Simulation summary

Calculations on orthorhombic WNbO<sub>4</sub> (space group Pmmm, No. 47) (in the WIrO<sub>4</sub> lattice) with r2SCAN meta-GGA yield a calculated band gap of 0.00 eV.

With PBE+D3(BJ), we obtain for rhombohedral ReSTe (space group R3m, No. 160) a ρ of 9.535 g/cm^3, a mean NN distance of 2.499 angstrom, a lattice parameter a of 3.229 angstrom, a length of lattice vector c of 20.01 angstrom and a ⟨d<sub>NN</sub>⟩ (Re site, 6-fold coordination) of 2.572 angstrom.

Calculations on InGa3Al2N6 (space group Cm) with revTPSS (remark: doubtful) yield a hole conductivity effective mass (directional harmonic mean) of 0.554 m_0.

Calculations on tetragonal LaYPt<sub>4</sub>Ga<sub>4</sub> (space group P4mm, No. 99) with r2SCAN meta-GGA (remark: doubtful) yield a DOS at the Fermi level of 0.577 states/eV per atom.

With MS2, we obtain for monoclinic W<sub>3</sub>MoTe<sub>8</sub> (space group Pm, No. 6) (+3% isotropic strain within the (001) plane) a calculated band gap of 0.00 eV.

Calculations on AuIn2Sn2Sb (space group R3m) with PET-MAD-S 1.6 (machine-learned potential) yield a V/N of 27.5 Å3/atom.

Calculations on tetragonal CdMn<sub>2</sub>SiO<sub>5</sub> (space group P4/nmm, No. 129) with r2SCAN meta-GGA yield a largest local spin magnetic moment μ<sub>spin</sub> of 4.580 μB.

With PBE+D3(BJ), we obtain for indium(III) phosphide (InP) a calculated band gap of 0.60 eV. When InP (F-43m) is measured, the band gap is 1.34 eV (298 K).

Calculations on rhombohedral Li<sub>16</sub>Sb<sub>2</sub>N<sub>8</sub>O (space group R-3, No. 148) (pressurized to 3 GPa) with PBE+D3 yield a CBM effective mass of 0.46 m_0.

With r2SCAN+rVV10, we obtain for tetragonal barium tungsten oxide (BaWO<sub>4</sub>) (space group I4<sub>1</sub>/a, No. 88) (pressurized to 6 GPa) a V/N of 15.3 Å3/atom.

Calculations on tetragonal Pb<sub>3</sub>MgSnS<sub>5</sub> (space group I4mm, No. 107) (+2% isotropic strain within the (100) plane) with SevenNet-l3i5 (machine-learned potential) yield a V/N of 25.9 Å3/atom.

Calculations on trigonal yttrium monoaluminate (YAlO<sub>3</sub>) (space group P3m1, No. 156) with r2SCANh yield a calculated smallest direct gap of 4.601 eV.

Calculations on orthorhombic Li<sub>2</sub>Sn<sub>2</sub>O<sub>5</sub> (space group Ccc2, No. 37) with GGA-PBE yield an E<sub>f</sub> of -1.63 eV/atom.

Calculations on CuS (space group P42/mmc) with GGA-PBEsol yield a ρ of 4.544 g/cm^3, a mean NN distance of 2.268 angstrom, a lattice parameter a of 3.433 angstrom, a length of lattice vector c of 5.930 angstrom and a ⟨d<sub>NN</sub>⟩ (S site, 4-fold coordination) of 2.268 angstrom. When CuS (hexagonal, P63/mmc) is measured, the density is 4.68 g/cm³ (293 K).

Calculations on tetragonal GdTiGe (space group I4/mmm, No. 139) ((001) in-plane biaxial strain of -3%, no out-of-plane cell relaxation) with GGA-PBEsol yield a net magnetization of 2.76 μB/atom. In experiments on unstrained GdTiGe (I4/mmm), the saturation moment per atom is 2.333 μB (polycrystal, 10 K, saturation magnetisation).

With r2SCAN meta-GGA, we obtain for hexagonal cobalt monophosphide (CoP) (space group P6<sub>3</sub>/mmc, No. 194) a ρ of 6.373 g/cm^3, a mean NN distance of 2.278 angstrom, a lattice parameter a of 3.345 angstrom, a length of lattice vector c of 4.834 angstrom and a minimum distance from Co to any other atom of 2.278 angstrom. Measurements on CoP (MnP type, Pnma) find a density of 6.24 g/cm³.